Computed values

## Ruddlesden-Popper Ba2SnO4
r2SCAN results
calculated bandgap energy: 3.42 eV

## BaSrTe2 [R-3m], +1.5% uniaxial strain along [11-20]
RS-DDH results
calculated bandgap energy: 2.66 eV

## La1 O4 Ta1 [I41/a]
PBE0 results
calculated bandgap energy: 7.15 eV

## Br6 Li1 Na1 Sn2 [R3], lattice parameters set to NaLiSn2Cl6 values
HSE06 results
calculated bandgap energy: 3.14 eV

## Ge1 Hf2 Pt2 Sn1 [R3m]
WC results
calculated bandgap energy: 0.97 eV

## Ba1 H4 N4 Sr3 [Imm2]
HSE06 results
calculated bandgap energy: 2.30 eV

## Be1 S1 Se5 Zn5 [Pm], pressurized to 1.5 GPa
MGGAC results
calculated bandgap energy: 3.02 eV

## MnFe5 [F-43m], at 5 GPa
HISS results
calculated bandgap energy: 0.00 eV

## Au1 Ga1 S1 Te1 [I212121], lattice parameters set to AgGaSTe values
HISS results
calculated bandgap energy: 1.09 eV

## scheelite-type YVO4, -3% biaxial (100) strain at constant perpendicular cell length
r2SCAN results
calculated bandgap energy: 3.18 eV
measured: unstrained YVO4 (I41/amd): band gap 3.7 eV (phosphor host, Eu activated)

## InGa4P5 [R3m], -2% uniaxial strain along [0001]
HSE06 results
calculated bandgap energy: 1.90 eV

## Cu1 S3 Sc1 Sn1 [P21/m]
SG4 results
calculated bandgap energy: 0.64 eV

## Rh1 W3 [Pm-3n]
HSE06 results
calculated bandgap energy: 0.00 eV

## Al3 As2 Sb1 [P3m1], ε_biax = -1% in the (0001) plane
RS-DDH results
calculated bandgap energy: 1.15 eV

## Hf1 N2 Zn1 [P3m1], pressurized to 5 GPa
AM05 results
calculated bandgap energy: 2.26 eV

## Ir5 Mo1 [Cmmm], pressurized to 4 GPa
HSE06 results
calculated bandgap energy: 0.00 eV

## Ni2 Si1 Y2 [Immm]
HSE06 results
calculated bandgap energy: 0.00 eV

## PtCu6Zn [P4/mmm]
r2SCAN results
calculated bandgap energy: 0.00 eV

## C16 Zr2Ni [I4/mcm]
HSE12s results
calculated bandgap energy: 0.00 eV
measured: band gap 0 eV (a metal, no gap)

## Cu3 Ga1 Ti2 [R-3m]
PBEsol results
calculated bandgap energy: 0.00 eV

## montroydite (HgO) [Pnma]
HSE06+D3(BJ) results
calculated bandgap energy: 2.24 eV
measured: band gap 2.2 eV (at an unstated temperature)

## chalcostibite CuSbS2 [Pnma], -1.6% uniaxial strain along [010]
HSE06 results
calculated bandgap energy: 1.81 eV
measured: unstrained CuSbS2 (Pnma): band gap 1.4 eV (powder, diffuse reflectance)

## Al2 Ga1 In3 Sb6 [Pmm2]
GW (G₀W₀@r2SCAN) results
calculated bandgap energy: 0.97 eV

## Cd5S3Te2 [I-4m2]
HSE06 results
calculated bandgap energy: 1.32 eV
measured: CdS0.6Te0.4 (alloy): optical gap 1.54 eV (film, direct allowed transition, Tauc plot)

## Cu2CdGeS3Se [Cm]
PBEsol results
calculated bandgap energy: 0.24 eV

## Cs2 H4 Pd1 [P42/mnm], +3.6% strain along the [001] axis, no transverse cell relaxation
HSE06 results
calculated bandgap energy: 4.14 eV

## Bi1 Cs1 K1 Rb1 [F-43m]
HSE06 results
calculated bandgap energy: 0.90 eV

## Al1 Ga7 N8 [P3m1]
HSE06 results
calculated bandgap energy: 3.40 eV

## AuSbO2 [P21/m]
HSE06 results
remark: doubtful: it relaxed to a cell whose proportions differ from the given one's by over 8%
calculated bandgap energy: 2.50 eV

## Ba2 Hf1 S4 [I4/mmm]
HSE06 results
calculated bandgap energy: 1.61 eV

## eta-AuSn4 [Ccce], -3% uniaxial strain along [100]
PBEsol results
calculated bandgap energy: 0.00 eV

## YCo2B2 [Fddd]
r2SCAN results
calculated bandgap energy: 0.00 eV